Simulation summary

sodium lanthanum telluride NaLaTe2 (P-3m1, #164) | PBEsol+D3(BJ)+SOC | orientationally averaged effective hole mass (harmonic average): 0.407 m_e
PbCd4S3Se2 (C2/m, #12) | PET-MAD-S 1.6 (machine-learned potential) | V/N: 23 Å3/atom
Al4PAsSb2 (R3m) | DFT (r2SCAN) | V/N: 25 Å3/atom
barium strontium tungsten oxide Ba2SrWO6 (C2/m, #12) | DFT (r2SCAN) | average distance from Ba to its 5 nearest neighbors: 2.767 Å | average distance from Sr to its 5 nearest neighbors: 2.433 Å
Ti2N2Se (P-3m1) | hybrid DFT (HSE06) | calculated bandgap energy: 0.0 eV
intermetallic Fe2CoIr6 (P-31m, #162), ε_biax = +4.5% in the (0001) plane | DFT-PBEsol | lowest optical phonon frequency at Γ (imaginary shown as negative): 48.87 cm^-1
intermetallic LaAuGa2Al4 (P4/mmm, #123) | optB86b-vdW | V/N: 19 Å3/atom
CrP (Cmcm) | r2SCAN+rVV10 | formation energy from the elements: -0.2 eV per atom; vs experimental value: CrP (Pnma): formation enthalpy = -124.2 kJ/mol (298.15 K, chemical vapour transport equilibria)